At the GGA-PBE level, rhombohedral PbSnSTe in R3m, No. 160 (remark: without LO-TO splitting) shows an ω_max(Γ) of 160 1/cm.
At the GGA-PBE level, a Se_As center in rhombohedral ordered AlP₀.₅As₀.₅ in R3m, No. 160 (1/13 substitution) (remark: doubtful: it includes the strain energy of another functional's geometry) shows a ΔE_sub of 0.2 eV.
According to PW91, a 1T-Li₂MnO₂(0001) slab (t_film = 20.9 Å) has a VBM depth below vacuum of 1.7 eV.
At the PET-OMat-S (machine-learned potential) level, tetragonal ordered InP₀.₅As₀.₅ in I-42d, No. 122 shows a B0 of 53 GPa.
At the GGA-PBEsol level, a neutral v_In center in 3R-CuInO₂ (simulation box of 28 atoms) shows a net magnetic moment of the simulation cell (spin only) of 3.001 μB and a highest spin moment of any atom of 0.260 μB.
At the PBE+U level, a N_O center (site 2 of 4) in orthorhombic ordered Ba₀.₅Sr₀.₅TiO₃ in Amm2, No. 38 (16.7% N substitution) shows a net magnetic moment of the simulation cell (spin only) of 1 μB and a highest spin moment of any atom of 0.481 μB.
According to B3LYP, a Pb_In center in tetragonal Ba₃In₂O₅F₂ in I4/mmm, No. 139 (1/4 substitution) (remark: doubtful) has a net magnetic moment of the simulation cell (spin only) of 0.500 μB and a highest spin moment of any atom of 0.075 μB.
Experimentally, MnGeO3 (R-3) has a = 5.015, c = 14.324 Å (X-ray diffraction). At the GGA-PBEsol level, ilmenite-type MnGeO₃ shows an a of 5.011 angstrom and a unit-cell parameter c of 14.32 angstrom.
According to GGA-PBEsol, a (110) film of CoFe (about 10 Å thick, with Pt for the outermost Fe) has a total magnetic moment per atom of 1.7 μ_B/atom.
According to HSE06@PBE, a (001) thin film of GeO₂ (approx. thickness 7 Å, Sn instead of the outermost Ge) has a calculated minimum direct band gap of 1.855 eV.
At the GGA-PBEsol level, tetragonal NbW₂ in I4/mmm, No. 139 shows a DOS within ~0.2 eV of EF of 0.396 states/eV per atom and a mean carrier speed at the Fermi energy of 8.076 10⁵ m/s.
At the TPSS level, a sheet of Sb4SSe5 shows a CBM depth below vacuum of 4.8 eV.
At the r²SCAN level, a tetragonal YCuAsP(100) slab in P4/nmm, No. 129 (t_film = 7.6 Å) shows an E_vac − EF of 4.0 eV.
At the LDA level, monoclinic CdSnI₃Br in Cm, No. 8 shows a volume per atom of 34 Å³ per atom.
According to r²SCAN, a MnP-type IrSi(001) slab in Pnma, No. 62 (t_film = 9.4 Å) (remark: doubtful: it includes the strain energy of another functional's geometry) has a surface energy of 2.4 J/m².
In the lab, LaGaO3 (R-3c) shows a = 5.579, c = 13.54 Å (high-temperature, LaAlO3 type, high-temperature phase, hexagonal axes). In the lab, LaGaO3 (perovskite, Pnma) shows a density of 7.208 g/cm³ (from unit-cell volume). At the GGA-PBE level, rhombohedral perovskite LaGaO₃ shows an a of 5.600 angstrom, a unit-cell parameter c of 13.46 angstrom, a ρ of 6.992 g cm⁻³, an average nearest-neighbor distance ⟨dNN⟩ of 2.087 angstrom and a mean interatomic distance between gallium and its 6 nearest neighbouring atoms of 2.006 angstrom.
At the GGA-PBE level, a neutral v_In center in hexagonal ScInO₃ in P6₃/mmc, No. 194 (simulation box of 30 atoms) shows an average outward relaxation of the first-neighbor shell around the defect of 1.203 angstrom and a largest host-atom relaxation distance of 1.234 angstrom.
According to MACE-MPA-0 (machine-learned potential), a neutral Zr_Hf center in rhombohedral ZrHfCN in R3m, No. 160 (relative to the pure elements, supercell of 28 atoms) has a formation energy of 0.2 eV.
At the BLYP level, a beta-WP₂(010) slab (t_film = 11.1 Å) shows a DOS within ~0.2 eV of EF of 0.381 states/eV per atom.
At the GGA-PBEsol level, tetragonal ZnAlGaSe₄ in I-4, No. 82 shows an orientationally averaged electronic relative permittivity εr,∞ of 7.249 and an orientationally averaged refractive index in the long-wavelength limit of 2.692.
At the GGA-PBEsol level, monoclinic HfGe₃Si₂N₈ in Pm, No. 6 (remark: doubtful: it includes the strain energy of another functional's geometry) shows an enthalpy of formation of -0.8 eV/atom.
According to GGA-PBEsol, a Ge_P center in hexagonal Li₃P in P6₃/mmc, No. 194 (5.56% Ge doping, +2% biaxial strain in the (0001) plane) has an a of 4.314 angstrom, a unit-cell parameter c of 7.532 angstrom, a ⟨dNN⟩ (dopant site, 11-fold coordination) of 2.700 angstrom and a relative change in volume per atom of 0.469 %.
According to PET-OMat-S (machine-learned potential), cubic K₆MnCl₈ in Fm-3m, No. 225 has a G_Hill of 8.80 GPa, an E_Hill of 22.31 GPa, an elastic tensor component C11 of 32.58 GPa, an elastic tensor component C12 of 7.77 GPa, an elastic tensor component C44 of 6.97 GPa and a highest phonon frequency at q = 0 for the cell used in the calculation of 185.4 1/cm.
At the PBE+D3 level, a neutral v_P center in cubic ordered GaAs₀.₇₅P₀.₂₅ in P-43m, No. 215 (simulation box of 32 atoms) (remark: doubtful) shows a net magnetic moment of the simulation cell (spin only) of 0.327 μB and a highest spin moment of any atom of 0.019 μB.
At the PET-OMat-S (machine-learned potential) level, W3MoN4 in Pmn21 shows a B0 of 357 GPa.
According to GGA-PBE, the (001) surface of HfPtSi in Pnma (11.3 Å film) (remark: doubtful: it includes the strain energy of another functional's geometry) has a surface energy of 2.3 J/m².
At the r²SCAN level, cubic ordered InP₀.₇₅Sb₀.₂₅ in P-43m, No. 215 shows a B0 of 61 GPa.
At the GGA-PBE level, monoclinic In₄AlGaAs₃Sb₃ in Cm, No. 8 shows a volume per atom of 31 Å³ per atom.
At the PBEsol+D3(BJ) level, a 2D sheet of trigonal ordered In₀.₅Ga₀.₅S in P-3m1, No. 164 (3 ML) (remark: doubtful) shows a VBM depth below vacuum of 6.0 eV.
According to GGA-PBEsol, orthorhombic Mg₃AsSb in Pmm2, No. 25 has a volume per atom of 27 Å³ per atom.
At the optB88-vdW level, a sheet of Ca2FeO3Cl in P4/nmm (1 layer) shows a DOS within ~0.2 eV of EF of 0.378 states/eV per atom, a spin polarisation in the vicinity of the Fermi level of -71.47 % and a highest spin moment of any atom of 3.446 μB.
According to PET-OMAD-S (machine-learned potential), a R8 Ge(11-20) slab (film thickness: 17.5 Å, termination: H) has a surface energy referenced to the bulk and molecular H₂ of 0.444 J/m².